A two-dimensional structure of ordered Hf<sub>0.5</sub>Zr<sub>0.5</sub>S<sub>2</sub> (both in-plane lattice constants changed by +3%) was studied in DFT-PBEsol, where its ionization energy equals 6.53 eV.
Within DFT (LDA), fcc aluminum is found to have a volume of 15.6 Å³ per atom. In experiments on it, the volume is 16.41 Å³/atom (diffraction).